First-principles data

Within LAK, the Pd-Pt-Sn compound PdPtSn8 [C222] (+3% uniaxial strain along [100]) is found to have a mean atomic volume of 27 Å3/atom.
AlPSe4 [I222] was studied in DFT (PBEsol), where its m_e* equals 0.71 mₑ.
rhombohedral Bi2Se3 [R-3m] was studied in r2SCAN+D4, where its mean atomic volume equals 29 Å3/atom. As measured, Bi2Se3 (R-3m) has a volume of 28.38 Å³/atom (diffraction).
Within PBE0, CsCl-type RbF is found to have a computed E_gap of 8.7 eV. As measured, RbF (Fm-3m) has a band gap of 10.0 eV (approximate value).
MgCoNbO4 [P4122] was studied in PBE+U, where its formation energy per atom equals -2.5 eV atom⁻¹.
RbBH8O7 [P-1] was studied in PBE+D3(BJ) (remark: doubtful), where its m_e* equals 2.29 mₑ.
monoclinic Sr2CaWO6 was studied in DFT (PBE), where its computed direct band gap equals 3.277 eV. In experiments on it, the band gap is 3.51 eV (double perovskite, powder, optical gap quoted from earlier work).
Within r2SCAN meta-GGA, HfTiN2 (hafnium titanium nitride) [P4/mmm] (-0.8% uniaxial strain along [110]) is found to have a N(E) within ~0.2 eV of E_F of 0.395 states/eV per atom, a mean Fermi velocity ⟨v_F⟩ of 7.648 10⁵ m/s, an elastic strain energy of 1.445 meV/atom and a uniaxial normal stress (compression negative) of -4.916 GPa.
the Zr-Ag-Ni compound Zr2AgNi [P4/mmm] was studied in PET-OMat-S (machine-learned potential), where its Voigt–Reuss–Hill shear modulus equals 22.15 GPa, its isotropic Young's modulus in the Voigt–Reuss–Hill (VRH) scheme equals 62.26 GPa, its elastic stiffness coefficient c11 equals 117.7 GPa, its elastic stiffness coefficient c12 equals 106.5 GPa, its elastic stiffness coefficient c13 equals 98.20 GPa and its elastic stiffness coefficient c33 equals 155.4 GPa.
GeBi2Se2Te2 [Imm2] was studied in SCAN (remark: doubtful: it includes the strain energy of another functional's geometry), where its formation energy per atom equals -0.1 eV atom⁻¹.
Within DFT (PBEsol), TaRuN2 (tantalum ruthenium nitride) [P-6] is found to have a N(E) within ~0.4 eV of E_F of 0.638 states/eV per atom.
Within r2SCAN meta-GGA, a sheet of Ga2SeS (remark: doubtful) is found to have a VBM depth below vacuum of 6.4 eV.
WMoS4 (tungsten molybdenum sulfide) [P-6m2] was studied in LDA+SOC, where its m_e* equals 0.52 mₑ.
Li2HfN2 (lithium hafnium nitride) [P-3m1] was studied in GW (G₀W₀@PBE), where its computed direct band gap equals 3.670 eV.
Mg2Mn2Ni11In7 [C2/m] was studied in DFT (PBE), where its formation energy per atom equals -0.1 eV atom⁻¹.
Within DFT-LDA, YB4 [P4/mbm] is found to have a mean atomic volume of 10 Å3/atom. Measurements on it find a volume of 10.16 Å³/atom (diffraction).
Within DFT (PBEsol), BaAl2HfO6 (barium aluminum hafnium oxide) [P21/m] is found to have a formation energy per atom of -3.0 eV atom⁻¹.
Within r2SCAN meta-GGA, half-Heusler ScNiSb is found to have a min. optical phonon freq. at Γ (imag. as negative) of 199.2 1/cm.
Within MACE-MPA-0 (machine-learned potential), rock-salt NaF [Fm-3m] (+1% biaxial strain in the (001) plane) is found to have a mean atomic volume of 14 Å3/atom. As measured, unstrained NaF (Fm-3m) has a volume of 12.49 Å³/atom (341 K, diffraction).
Within PET-MAD-S 1.6 (machine-learned potential), TiTaNb2N4 [P3m1] is found to have a bulk modulus K of 256 GPa.
Within DFT (PBE), Ta3NbC4 (tantalum niobium carbide) [Pm-3m] (remark: doubtful: it includes the strain energy of another functional's geometry) is found to have a formation energy per atom of -0.6 eV atom⁻¹.
Pd4GeV [P-6m2] was studied in vdW-DF-C09, where its N(E) within ~0.2 eV of E_F equals 0.956 states/eV per atom, its spin polarisation near the Fermi level equals 39.30 % and its largest on-site spin moment equals 1.612 Bohr magnetons.
Within PET-MAD-S 1.6 (machine-learned potential), Ag4AsCl [R-3m] is found to have a mean atomic volume of 20 Å3/atom.
Within PW91, Ta3SnS6 (tantalum tin sulfide) [P63/mcm] (remark: doubtful: it includes the strain energy of another functional's geometry) is found to have a formation energy per atom of -1.1 eV atom⁻¹.